First-principles data

formula  space group  case  functional  valence band maximum below the vacuum level [eV]  experiment
Si3GeSn2  P3m1  (11-20) surface, 6.3 Å film, hydrogen-capped  LDA  4.71  -
Mg1 O2 Zn1  Cm, monoclinic  (010) face, 6.5 Å thick film  PBEsol  5.73  -
Hf2 S6 Zr1  -  atomically thin sheet  HSEsol  6.94  -
wurtzite MgTe  P63mc, hexagonal  (11-20) face, 20.5 Å thick film  PBE+D3(BJ)  5.84  -
Cl5 K2 Na3  I4/mmm, tetragonal  (100) face, 6.3 Å thick film  r2SCAN0+D4  7.37  -
3C-GaP  -  (110) face, 7.7 Å thick film  PBE  5.33  ionisation energy 6.01 eV ((110) face)
Zn2SeTe  R3m  (11-20) surface, 8.4 Å film  PBE0@PBE  6.40  -
GeSiO4  P21/c  (010) surface, 8.7 Å film  PBE+D3  8.39  -